Calculated properties

## As2Cd4S(11-20) surface (P3m1), 6.7 Å thin film
GGA-PBE results
ionization potential: 5.09 eV

## Te5Y2 (P21/m), P at the Te position (site 4 of 5), 1 in every 20 substituted
DFT-LDA results
density of states within about 0.4 eV of the Fermi level: 0.275 states/eV per atom

## Cl6PbRb2 (Fm-3m), Ga at the Pb position, 1 in every 4 substituted
PBE0 results
remark: doubtful: the cell's symmetry or starting geometry may have kept it from a lower structure
largest spin moment on one atom: 0.123 μB

## K, slab cut parallel to the (111) plane, ≈12 Å thick, K → In substitution at the outermost K sites
DFT-LDA results
remark: doubtful
density of states within about 0.2 eV of the Fermi level: 1.305 states/eV per atom

## PbSnSTe (R3m)
HSE results
calculated band gap: 0.34 eV

## Cd4CsP3(11-20) surface (R-3m), 8.7 Å thin film
r2SCAN+D3(BJ)-ATM results
ionization potential: 4.16 eV

## BPS4(100) surface (I-4), 13.2 Å thin film
DFT-LDA results
electron affinity: 3.28 eV

## α-GeTe (R3m), (11-20) surface, 6.3 Å film
GGA-PBE results
mean distance to the nearest neighbour: 2.690 Å
distance between the film's outermost nuclei: 4.078 Å
shortest distance between two atoms: 2.573 Å

## In2AlP2As (P3m1), (11-20) surface, 6.2 Å film
PBE0@PBE results
electron affinity: 4.14 eV

## TiNbCN (R3m), (11-20) surface, 4.6 Å film
SevenNet-0 (machine-learned potential) results
surface energy: 2.61 J/m²

## AlAs4B3Ga4N4 (P3m1)
PET-OMat-S (machine-learned potential) results
volume: 14.1 Å³ per atom

## GeSi5(100) surface (Imm2), film thickness: 5.8 Å, termination: H
DFT-LDA results
electron affinity: 3.57 eV

## CdMnO2 (Cm)
PET-OMat-S (machine-learned potential) results
shear modulus (Hill average): 22.54 GPa
Young's modulus (Hill average): 62.78 GPa
highest zone-centre vibration of the computed cell: 470.2 cm⁻¹
Poisson's ratio (Hill average): 0.393
longitudinal speed of sound in a polycrystal: 4.897 km/s
transverse speed of sound in a polycrystal: 2.060 km/s

## Al4Ni3(001) surface (C2/m), 9.1 Å thin film
GGA-PBEsol results
density of states within about 0.2 eV of the Fermi level: 0.535 states/eV per atom

## HfO2(100) surface (P42/nmc), 7.1 Å thin film
DFT-LDA results
surface energy: 1.43 J/m²

## wurtzite InP(10-10) surface, 10.9 Å thin film
HSE03 results
electron affinity: 3.93 eV
expt.: InP (zincblende, F-43m): electron affinity = 4.35 eV (300 K)

## WMoS2Se2 (Cm), sheet, 1 layer
HSE06@PBE results
electron affinity: 3.32 eV

## Na2PS3 (C2/m), (110) surface, 11.1 Å film
GGA-PBEsol results
mean distance to the nearest neighbour: 2.285 Å
distance between the film's outermost nuclei: 9.858 Å
shortest distance between two atoms: 2.014 Å

## layered LiNbO2(11-20) surface, 7.2 Å thin film
HSE06@PBE results
electron affinity: 2.25 eV

## ordered BiSbSe0.5TeS1.5, isolated sheet
revPBE+D3(BJ) results
remark: doubtful: it includes the strain energy of another functional's geometry
energy of mixing from Bi2Sb2SeTe5 and Bi2Sb2SeS5 as such sheets: -1.370 meV/atom

## MoSSe (P63mc), isolated sheet, 3 monolayers
DFT-LDA results
calculated band gap: 0.27 eV
expt.: MoSSe (P3m1): optical gap = 1.68 eV (film, 1 layer, photoluminescence)

## ordered In0.8Al0.2As0.4Sb0.6 (Cm)
PET-MAD-S 1.6 (machine-learned potential) results
energy of formation: -0.30 eV per atom

## GeNi(010) surface (Pmmn), 5.0 Å thin film
GGA-PBEsol results
work function: 4.24 eV

## MgGe2Br6 (P-3m1), Sb substituting for Ge, 1 in 8
rVV10 results
remark: doubtful: the moment doesn't fit the electron count, so bands are partly filled on this k-mesh
net spin moment of the cell: 0.617 μB
largest spin moment on one atom: 0.202 μB